Computed values

DFT (r2SCAN) predicts that Li substituting for Pd in SrRhPdP2 (I-4m2) (1 in 5) has a substitution energy of -0.38 eV.
mBJ gives a substitutional Cl impurity at the O site (Cl(O)) (next to 2 Mg, 2 V and 2 Zn) in ZnVMg6O8 (P4/mmm, no. 123) (doped with 6.25% chlorine) (remark: doubtful: the moment doesn't fit the electron count, so bands are partly filled on this k-mesh) a net spin moment of the cell of 5.756 μB and a largest spin moment on one atom of 2.556 μB.
hybrid DFT (HSE06) predicts that a neutral In-site vacancy (VIn) (site 3 of 3) in ordered In0.375Ga0.625Sb (P3m1, no. 156) (48-site supercell) has a calculated gap between filled and empty levels of 0.000 eV.
DFT (LDA) gives a (001) film of CaRuO3 (about 8 Å thick, with Se for the outermost O) a net magnetic moment of 0.07 μB per atom.
When InSb2S4Cl (C2/m) is measured, the volume is 24.32 Å³/atom (293 K, diffraction). rev-vdW-DF2 gives InSb2S4Cl (C2/m, no. 12) a volume of 24.2 Å³ per atom.
hybrid DFT (HSE06) gives a neutral W-site vacancy (v(W)) (site 1 of 2) in VW2Ta5C8 (Cm, no. 8) (48-site supercell) (remark: doubtful: the average over energy may be far from the value at the Fermi level itself, and can even change the other way) a density of states within about 0.4 eV of the Fermi level of 0.258 states/eV per atom.
DFT (r2SCAN) gives Co5CuAl6 (Cmmm) a density of states within about 0.4 eV of the Fermi level of 0.376 states/eV per atom, a spin polarisation near the Fermi level of 29.93 % and a largest spin moment on one atom of 0.786 μB.
DFT (PBEsol) predicts that the (100) surface of CaCoNiGe2 (I-4m2) (4.0 Å film) has a net magnetic moment of 0.00 μB per atom.
hybrid DFT (HSE06) predicts that the (001) surface of Ni8Sn2Sb (Immm) (16.4 Å film) (remark: doubtful: it includes the strain energy of another functional's geometry) has a surface energy of 1.82 J/m².
DFT (PBEsol) gives BaSrAu2Sn2 (Imm2) a mean distance from Sr to its 12 nearest neighbours of 3.520 Å.
As measured, SnS (Pnma) has a volume of 24.54 Å³/atom (diffraction). DFT (PBEsol) gives tin(II) sulfide (P212121, no. 19) a volume of 24.1 Å³ per atom.
Experimentally, undoped Ca2SnO4 (Pbam) has a band gap of 5.05 eV. B3LYP gives a substitutional Gd impurity at the Ca site (GdCa) in dicalcium stannate (Pbam, no. 55) (substituted fraction x = 1/8) a calculated widest gap near the Fermi level of 3.782 eV and a calculated gap between filled and empty levels of 0.000 eV.
PET-OMat-S (machine-learned potential) gives the (100) surface of AgSn4Sb5 (I4/mmm) (8.5 Å film) a surface energy of 0.26 J/m².
AM05 gives the (0001) Pt6Y2Si surface (R-3m, no. 166) (5.8 Å thick film) a work function of 4.67 eV.
r²SCAN+D3(BJ) predicts that a two-dimensional (2D) nanosheet of PtTaSe5 (Cmcm, no. 63) (1-layer) (remark: doubtful) has a density of states within about 0.2 eV of the Fermi level of 0.223 states/eV per atom.
hybrid DFT (HSE06) predicts that the (100) surface of Sr2ZnWO6 (I4/m) (5.5 Å film) has an ionization potential of 5.95 eV.